Calculated properties

Calculations on CsKCl₂F₄ in R3̄m with HSE06 yield a formation energy of -1.69 eV/atom. With r²SCAN+rVV10, we obtain for TlPt₂Se₃ in R3̄m a static dielectric constant of 16.9. With HSE06 with spin-orbit coupling, we obtain for copper(I) vanadate in Pmn2₁ a calculated band gap of 1.97 eV. Measurements on Cu3VO4 (I-42m) find an optical gap of 1.17 eV (roughly, at an unstated temperature, by diffuse reflectance, on a powder). With r2SCAN, we obtain for BeSbAs in Pna21 a volume of 22.8 Å³/atom.